We ran BEEF-vdW on ordered In$_{0.5}$GaAl$_{0.5}$NAs in Pm, monoclinic (2 GPa) and found that its density of states within about 0.2 eV of the Fermi level is 0.142 states/eV per atom.
Experimentally, HgSe (F-43m) has a volume of 27.98 Å³/atom (diffraction). When HgSe in P4$_{2}$/mnm, tetragonal is calculated with hybrid DFT (HSE06), the volume is 31.2 Å³ per atom.
When NbGaF$_{6}$ in R$\bar{3}$, rhombohedral is calculated with DFT (r2SCAN), the mean electronic relative permittivity is 2.154, the long-wavelength refractive index (mean over directions) is 1.468 and the birefringence (extraordinary less ordinary index) is 0.003.
When AlB2-type HfB$_{2}$ in P6/mmm, hexagonal (+2% strain applied along the [1$\bar{1}$00] axis) is calculated with rVV10, the density of states within about 0.2 eV of the Fermi level is 0.098 states/eV per atom, the energy relative to the unstrained cell is 6.608 meV/atom and the uniaxial stress, positive in tension is 10.43 GPa.
When MgRuGa in Pmmm, orthorhombic (+1.6% (100) biaxial strain) is calculated with DFT (r2SCAN) (remark: without LO-TO splitting), the highest zone-center phonon frequency is 304 cm⁻¹.
When Ta$_{2}$W$_{4}$Mo in R$\bar{3}$m, rhombohedral (+1.6% strain applied along the [0001] axis) is calculated with DFT-PBEsol, the volume is 16.2 Å³ per atom.
When KNaZnS$_{2}$ in C2/c, monoclinic is calculated with DFT (r2SCAN), the formation energy is -1.22 eV per atom.
Experiment gives unstrained CuCNS (Pbca) a volume of 16.53 Å³/atom (diffraction). When rhombohedral β-CuCNS (+2% strain applied along the [11$\bar{2}$0] axis) is calculated with MACE-MPA-0 (machine-learned potential), the volume is 18.1 Å³ per atom.
When RbAlSi in P$\bar{6}$m2, hexagonal is calculated with DFT (r2SCAN) (remark: doubtful: two programs disagree under PBEsol), the mean lattice thermal conductivity at 300 K is 9.778 W/(m K), the lattice thermal conductivity across the c axis at 300 K is 13.46 W/(m K), the lattice thermal conductivity along the c axis at 300 K is 2.409 W/(m K) and the mean lattice thermal conductivity at 300 K with a single isotope of each element is 9.888 W/(m K).
When LiCo2GaO4 in I-42m is calculated with hybrid DFT (HSE06), the computed band gap is 2.91 eV.
We ran rigid-ion Morse (force field) on Ca2SnO4 in Pbam (+1.5% biaxial strain in the (001) plane) and found that its energy relative to the unstrained cell is 4.544 meV/atom and its mean in-plane stress, positive in tension is 3.622 GPa.
We ran DFT (r2SCAN) on In3AsS2 in Immm and found that its volume is 22.5 Å³ per atom.